UOs2 in P63/mmc; DFT (PBEsol); volume: 17.0 Å3/atom [observed: UOs2 (Fd-3m): volume 17.68 Å³/atom (diffraction)]
Sc3Pt2Ga3 in P-62m, (10-10) surface, 12.2 Å film; mTASK; electronic density of states near the Fermi level (within about 0.2 eV): 0.410 states/eV per atom
tetragonal InAgS₂, Hg_In center, substitution level 1/10; DFT (r2SCAN); lattice parameter a: 5.882 Å; lattice constant c: 11.37 Å; average bond length at the dopant site (4 nearest neighbors): 2.549 Å; change in average atomic volume: -0.182 %
IrFe₅ in Cmmm, (010) face, thickness t = 13.0 Å; SevenNet-l3i5 (machine-learned potential); E_surf: 3.60 J m⁻²
AuTi₆As₂ in P-62m, (10-10) face, thickness t = 6.1 Å; hybrid DFT (HSE06); E_vac − E_F: 4.05 eV
Zn₄Cu₅Ag in P4/mmm, Li_Ag center, substitution level 1/4; vdW-DF2; electronic density of states near the Fermi level (within about 0.4 eV): 0.291 states/eV per atom
MnGe₄Se₅ in I4, (100) face, thickness t = 8.7 Å; DFT (r2SCAN); maximum local spin moment: 4.383 μB
AlAgS₂ in P3m1, Hg_Ag center, substitution level 1/9; DFT (r2SCAN); lattice parameter a: 3.523 Å; lattice constant c: 6.945 Å; average bond length at the dopant site (4 nearest neighbors): 2.911 Å; change in average atomic volume: 1.709 %
AgPdPtB in R3m, Va_Pt× center, 28 atoms/cell; DFT (PBEsol); electronic density of states near the Fermi level (within about 0.4 eV): 0.247 states/eV per atom
ZnCdMg₂O₄ in Pm, Va_Mg× center (site 1 of 4), 32 atoms/cell; WC; net spin magnetic moment per cell: 2 μB; maximum local spin moment: 0.542 μB
In₃Ir₂TiZr₂ in Amm2; r2SCAN+D3(BJ); electronic density of states near the Fermi level (within about 0.4 eV): 0.393 states/eV per atom
InBP2 in R3m; DFT (PBEsol); Θ_D (elastic): 383.3 K
Ge₅Si₄C in R3m, (11-20) face, thickness t = 7.6 Å; HISS (remark: doubtful: it includes the strain energy of another functional's geometry); E_surf: 1.11 J m⁻²
Sb₄SeTe₅ in Imm2; DFT (r2SCAN); ΔH_f: 0.04 eV/atom
HfGe₂BiO₈, thin (100)-oriented layer, around 10 angstroms thick, outermost oxygen swapped out for sulfur; hybrid DFT (HSE06) (remark: doubtful); electronic density of states near the Fermi level (within about 0.2 eV): 0.213 states/eV per atom
Li2VGeO5 in P4/nmm, Mg substituting for Li, 25% Mg; r2SCAN+D3(BJ); net spin magnetic moment per cell: 3 μB; maximum local spin moment: 1.168 μB